formula; symmetry; system; measured; method; remark; result
ZrRhNiCu; Pmmm; +3% uniaxial strain along [001]; -; DFT (r2SCAN); -; "density of states within about 0.2 eV of the Fermi level 0.212 states/eV per atom; mean Fermi velocity 3.724 10⁵ m/s; energy relative to the unstrained cell 6.600 meV/atom; uniaxial stress, positive in tension 5.281 GPa"
Cs2SI4; I4/mmm; -; -; SCAN+rVV10; -; volume 49.6 Å³ per atom
tetragonal Y-Ag-In compound YAg2In4; P4/mmm, No. 123; -; -; DFT (r2SCAN); -; "density 7.796 g/cm³; mean distance to the nearest neighbour 2.930 Å; lattice constant a 4.720 Å; lattice constant c 7.303 Å; mean distance from the Y site to its 14 nearest neighbours 3.263 Å"
rhombohedral NbCr2C2 (niobium chromium carbide); R-3m, No. 166; -0.75% uniaxial strain along [1-100]; -; HISS; doubtful: this method may have relaxed the cell to another structure than the given one; volume 10.2 Å³ per atom
rhombohedral Cd7S6Se; R3m, No. 160; -; -; DFT-PBEsol; -; "hole mass (harmonic mean over directions) 0.342 m_e; shear modulus (Hill average) 17.27 GPa; Young's modulus (Hill average) 47.27 GPa; elastic constant C11 88.70 GPa; elastic constant C12 48.02 GPa"
Sc7InN8; I4/mmm; -; -; HSEsol; -; calculated band gap 1.10 eV
orthorhombic tantalum monophosphide; Pnma, No. 62; -; TaP (I41md): highest zone-centre phonon 411 cm⁻¹ (single crystal, Raman at room temperature); PET-OMAD-S (machine-learned potential); without LO-TO splitting; top optical phonon 395 cm⁻¹
AgGaCl3Br; P1; -; -; DFT (LDA); -; calculated band gap 2.76 eV
LaYHgZn; F-43m; -; -; PET-OMat-S (machine-learned potential); -; energy of formation -0.39 eV per atom
tetragonal CaCdSn2P4 (calcium cadmium tin phosphide); I-4, No. 82; -; -; DFT-PBEsol; -; bulk modulus 56 GPa
monoclinic CN3Nb2W2; Pm, No. 6; -; -; DFT (LDA); -; density of states within about 0.2 eV of the Fermi level 0.258 states/eV per atom
orthorhombic Ta-V-Ga compound TaVGa; Imma, No. 74; -1% biaxial strain in the (100) plane; -; MACE-MPA-0 (machine-learned potential); -; lowest optical phonon at the zone centre (negative if imaginary) 96.18 cm⁻¹
rhombohedral Mg2Pb2SnS5 (magnesium lead tin sulfide); R3m, No. 160; at 4 GPa; -; hybrid DFT (HSE06); -; calculated band gap 0.48 eV
tetragonal B7PSb6; I-4m2, No. 119; -; -; SevenNet-0 (machine-learned potential); -; "elastic constant C44 62.10 GPa; Poisson's ratio (Hill average) 0.328; Vickers hardness (empirical estimate) 6.894 GPa; longitudinal speed of sound in a polycrystal 5.584 km/s; transverse speed of sound in a polycrystal 2.826 km/s; elastic Debye temperature 364.2 K"
orthorhombic V-Ru compound V5Ru3; Cmmm, No. 65; -; -; AM05; -; density of states within about 0.4 eV of the Fermi level 0.977 states/eV per atom
tetragonal TiV5Sb2 (titanium vanadium antimonide); P-4m2, No. 115; -; -; DFT-PBEsol; -; lowest optical phonon at the zone centre (negative if imaginary) 101.2 cm⁻¹
triclinic Cl5CoFSn; P1, No. 1; at 1 GPa; -; PET-OMat-S (machine-learned potential); without LO-TO splitting; top optical phonon 382 cm⁻¹
trigonal GePTl; P3m1, No. 156; -; -; DFT-PBEsol; -; volume 25.7 Å³ per atom
tetragonal GeNb2SiTa2; P4mm, No. 99; -; -; BEEF-vdW; doubtful: the cell is unstable against strain in DFT; "elastic constant C11 197.1 GPa; elastic constant C12 234.3 GPa; elastic constant C13 102.2 GPa; elastic constant C33 366.5 GPa; elastic constant C44 68.09 GPa"
RbNaLi2Se2; P4mm; -; -; r2SCAN+D3(BJ); -; calculated band gap 2.57 eV
ScIrSi3; I4mm; -; -; DFT (r2SCAN); -; volume 16.2 Å³ per atom
monoclinic F6SbSc; C2/m, No. 12; -; -; DFT (r2SCAN); without LO-TO splitting; top optical phonon 580 cm⁻¹
orthorhombic Ag2Au2CaSi4Sr; C222, No. 21; -; -; MACE-MPA-0 (machine-learned potential); -; energy of formation -0.40 eV per atom
PtCu2Al; F-43m; -; -; DFT (LDA); -; lowest optical phonon at the zone centre (negative if imaginary) 133.1 cm⁻¹
L12 TiAl3; Pm-3m; -; -; revTPSS; -; "density of states within about 0.2 eV of the Fermi level 0.580 states/eV per atom; mean Fermi velocity 5.236 10⁵ m/s"
TiVSi2; Immm; -; -; rev-vdW-DF2; -; energy of formation -0.38 eV per atom
tetragonal CoAlGe (cobalt aluminum germanide); P4/nmm, No. 129; +1% biaxial strain in the (110) plane; -; DFT-PBEsol; -; net moment 0.12 μB per atom
MgV3N; Pm-3m; -; -; N12; -; bulk modulus 189 GPa
ZrIrCoAl; F-43m; -; -; hybrid DFT (HSE06); -; lowest optical phonon at the zone centre (negative if imaginary) 162.9 cm⁻¹
tetragonal Mn2AlGe (manganese aluminum germanide); I4mm, No. 107; +2% uniaxial strain along [110]; -; DFT (LDA); -; calculated band gap 0.00 eV
LiY2AuO2Te2; P-4m2; +1.6% uniaxial strain along [100]; -; PET-OMat-S (machine-learned potential); -; "energy relative to the unstrained cell 1.563 meV/atom; uniaxial stress, positive in tension 1.584 GPa"
tetragonal ClK2NaO; P4/mbm, No. 127; -; -; SevenNet-l3i5 (machine-learned potential); -; energy of formation -1.45 eV per atom